First-principles data

Compound & Symmetry & System & Functional & Result & expt. \\
\hline
ThCoAl & P-62m, hexagonal & - & r2SCAN & E_form -0.41 eV atom⁻¹ & - \\
ZrCo2Be2 & I4/mmm, tetragonal & - & r2SCAN & calculated density 6.45 g/cm3; E_coh per atom 4.76 eV atom⁻¹; density of states at the Fermi level 0.231 per eV per atom & - \\
NiRhF6 & R-3 & - & r2SCAN & bulk modulus 47 GPa & - \\
Sr2MgS3 & P-3m1 & - & HSE06 with spin-orbit coupling & calculated band-gap energy 3.43 eV & - \\
Cs4Cu2O3 & Cc, monoclinic & - & r2SCAN & magnetic moment per atom 0.00 μB per atom & - \\
Ti6Nb7Mo3Cu2 & P4mm, tetragonal & compare: mixture & PBE & electronic band gap at the PBE level 0.00 eV & - \\
SrCuF5 & C2/c & - & r2SCAN & V/N 15.3 Å^3/atom & - \\
Ba2Fe3As4 & Ibam, orthorhombic & - & r2SCAN & magnetic moment per atom 0.00 μB per atom & - \\
LiMnB4 & P6/mmm, hexagonal & - & r2SCAN & modulus of rigidity 111 GPa; elastic modulus 263 GPa & - \\
YRu5Si3B & P4/nmm, tetragonal & NSP calculation & r2SCAN & elastic modulus 276 GPa & - \\
K2SnTe5 & I4/mcm, tetragonal & - & r2SCAN & calculated density 4.84 g/cm3; energy relative to competing phases -16 meV atom⁻¹; E_coh per atom 2.69 eV atom⁻¹ & density = 5.02 g/cm³ (tetragonal, X-ray density) \\
PtZnPb & Pnma & - & r2SCAN & E_form -0.29 eV atom⁻¹ & - \\
Ba6Cr5SiO16 & R32 & - & r2SCAN+U & E_form -2.81 eV atom⁻¹ & - \\
SrRu2Si2 & I4/mmm, tetragonal & NSP calculation & r2SCAN & calculated density 6.26 g/cm3; E_coh per atom 5.48 eV atom⁻¹; density of states at the Fermi level 0.36 per eV per atom & - \\
CeGa2 & P6/mmm, hexagonal & - & PBE & maximum local magnetic moment 0.69 Bohr magnetons; saturation magnetisation μ_0M_s 0.00 T; abs((N_↑ − N_↓)/(N_↑ + N_↓)) at E_F 0.0 %; energy of the lowest non-ferromagnetic order relative to the ferromagnetic state -1 meV per magnetic atom & saturation moment per atom = 0.4667 μB \\
Li6BeMoO6F2 & Fm-3m, cubic & - & r2SCAN & bulk modulus 140 GPa & - \\
NaScSe2 & R-3m & - & r2SCAN & V/N 23.0 Å^3/atom & - \\
OsO2 & C2/m, monoclinic & - & PBEsol & V/N 10.4 Å^3/atom & OsO2 (P42/mnm): volume = 10.75 Å³/atom (diffraction) \\
LiMnO(AsO4) & P-1, triclinic & - & r2SCAN+U+rVV10 & calculated density 4.41 g/cm3; energy relative to competing phases 40 meV atom⁻¹ & - \\
LiMn2AgAs2 & P4222, tetragonal & - & r2SCAN & calculated density 5.51 g/cm3; energy relative to competing phases 42 meV atom⁻¹; E_coh per atom 3.21 eV atom⁻¹ & - \\
LaMn2Ir4Si2 & I4/mmm & - & r2SCAN & V/N 16.1 Å^3/atom & - \\
YScGe & P4/nmm, tetragonal & - & PBE & E_form -0.74 eV atom⁻¹ & - \\
Fe(OH)3 & Pm & - & r2SCAN+rVV10 & magnetic moment per atom 0.00 μB per atom & - \\
VAs2 & Immm, orthorhombic & - & r2SCAN+rVV10 & bulk modulus 129 GPa & - \\
KPrGeSe4 & P21, monoclinic & - & PBE & E_form -1.15 eV atom⁻¹ & - \\
RuOsTe4 & P2/m, monoclinic & - & r2SCAN & energy liberated on incorporation of O2 3.06 eV per molecule; O2 mass uptake (step 1) 12.0 % & - \\
Fe6Ga2C & Fm-3m, cubic & - & r2SCAN & E_form 0.03 eV atom⁻¹ & - \\
YCo2Ru2B4 & Pmmn, orthorhombic & - & r2SCAN & calculated density 7.84 g/cm3; energy relative to competing phases 42 meV atom⁻¹; E_coh per atom 6.10 eV atom⁻¹; density of states at the Fermi level 0.30 per eV per atom & - \\
MnCo4Al & Cmmm, orthorhombic & transition: Curie & PBE linear response, Monte Carlo & T_C (linear response) 1176 K & - \\
Mg2BN2F & Imm2 & - & r2SCAN & magnetic moment per atom 0.00 μB per atom & - \\
BaZrF6 & Fm-3m, cubic & - & PBE & V/N 25.0 Å^3/atom & BaZrF6 (Cmme): volume = 15.02 Å³/atom (293 K, diffraction) \\
MnPdF5 & P-1, triclinic & - & r2SCAN & calculated minimum vertical gap between the valence and conduction bands 0.34 eV & - \\